{"formula": "Sn2SSe", "sg": "P4/mmm", "xc": "DFT (PBE)", "mean atomic volume [Å³ per atom]": 26.5}
{"formula": "TaSi2C3", "sg": "P3m1", "case": "-1.5% uniaxial strain along [0001]", "xc": "DFT (PBEsol)", "mean atomic volume [Å³ per atom]": 11.5}
{"formula": "Sn2GeSiO8", "sg": "Cmm2", "case": "-1.5% biaxial strain in the (010) plane", "xc": "rigid-ion Morse (force field)", "mean atomic volume [Å³ per atom]": 10.1}
{"formula": "cobalt nickel silicide CoNiSi4", "sg": "R-3m", "case": "-1% biaxial strain in the (10-10) plane", "xc": "GFN1-xTB (tight binding)", "mean atomic volume [Å³ per atom]": 14.2}
{"formula": "magnesium zinc oxide MgZn3O4", "sg": "P3m1", "xc": "DFT (PBEsol)", "remark": "without LO-TO splitting", "highest phonon wavenumber at q = 0 (without LO–TO splitting) [cm^-1]": 586}
{"formula": "lithium cobalt indium fluoride LiCoInF6", "sg": "P321", "xc": "PBE+U", "formation energy from the elements [eV/atom]": -2.75}
{"formula": "AgCrS2", "sg": "R3m", "case": "+2% biaxial strain in the (0001) plane, other dimensions held", "xc": "DFT (PBEsol)", "lowest ω_opt(Γ) (< 0 if imaginary) [cm^-1]": 38.15}
{"formula": "GaAlN2", "sg": "P3m1", "case": "P3m1 order with 17% unlike pairs", "xc": "DFT (PBEsol)", "mean atomic volume [Å³ per atom]": 10.9}
{"formula": "Sc-Ta-Fe compound ScTaFe4", "sg": "P6_3mc", "xc": "DFT (PBE)", "theoretical Eg [eV]": 0.00}
{"formula": "Pb2Sn2TeSSe2", "sg": "P4/mmm", "case": "-0.75% biaxial strain in the (100) plane", "xc": "DFT (r2SCAN)", "total energy per atom referenced to zero strain [meV atom⁻¹]": 0.998, "direction-averaged in-plane stress σip (positive for tension) [GPa]": -0.732}
{"formula": "Au-Ag-In-Sn compound AuAg9InSn", "sg": "Pm", "xc": "DFT (PBE)", "density of states within about 0.4 eV of the Fermi energy [states/eV per atom]": 0.297}
{"formula": "tantalum niobium vanadium oxide Ta2NbVO10", "sg": "Pm", "case": "-0.8% biaxial strain in the (001) plane", "xc": "DFT (PBE)", "remark": "doubtful", "conduction-band effective mass [m₀]": 1.76}
{"formula": "La-In-Sn compound LaIn2Sn", "sg": "P4/mmm", "xc": "TPSS", "remark": "doubtful: it includes the strain energy of another functional's geometry", "formation energy from the elements [eV/atom]": -0.58}
{"formula": "CSiO4", "sg": "I4_1md", "case": "-2.4% uniaxial strain along [110]", "xc": "PBEsol+D3", "hole eff. mass (directional harmonic avg.) [m₀]": 1.775}
{"formula": "TeO3", "sg": "R-3c", "case": "-4.5% biaxial strain in the (0001) plane", "xc": "DFT (PBEsol)", "remark": "doubtful", "static dielectric constant": 14.3}
{"formula": "stannite Cu2MnSnSe4", "case": "+5.4% shear strain between [001] and [100]", "xc": "DFT (r2SCAN)", "magnetic moment [μB/atom]": 0.61}
{"formula": "Cd-Ag-Cu compound CdAgCu", "sg": "Imma", "case": "+2% biaxial strain in the (010) plane", "xc": "MACE-MPA-0 (machine-learned potential)", "total energy per atom referenced to zero strain [meV atom⁻¹]": 4.311, "direction-averaged in-plane stress σip (positive for tension) [GPa]": 1.969}
{"formula": "GeBi2Se2Te2", "case": "isolated sheet", "xc": "SevenNet-0 (machine-learned potential)", "remark": "doubtful: it includes the strain energy of another functional's geometry", "formation energy from the elements [eV/atom]": -0.26}
{"formula": "InGa2AlP4", "sg": "Pm", "xc": "rSCAN", "mean atomic volume [Å³ per atom]": 21.7}
{"formula": "GaAl3N4", "sg": "Pm", "xc": "DFT (PBEsol)", "theoretical Eg [eV]": 3.37, "observed": "GaAl3N4 (alloy, P63mc): band gap = 5.2 eV (film, doped, 295 K, photoluminescence)"}
{"formula": "V2SSe2", "sg": "P-3m1", "case": "at 1 GPa", "xc": "PBE+D3(BJ)", "length of lattice vector a [Å]": 3.548, "cell parameter along the c axis [Å]": 9.750, "density [g/cm3]": 4.559, "average nearest-neighbor distance [Å]": 2.268, "shortest V nearest-neighbour distance [Å]": 2.163, "distance from V to its farthest first-shell neighbor [Å]": 2.427}
{"formula": "Mn3Rh3Sn2", "sg": "P4mm", "xc": "PET-OMat-S (machine-learned potential)", "B0 [GPa]": 96}
{"formula": "ZrPb3S4Se4", "sg": "P3m1", "xc": "PBE+D3(BJ)", "mean atomic volume [Å³ per atom]": 24.3}
{"formula": "indium scandium aluminum nitride In2ScAlN4", "sg": "Cm", "xc": "WC", "theoretical smallest valence-to-conduction band gap at the same k-point [eV]": 1.454}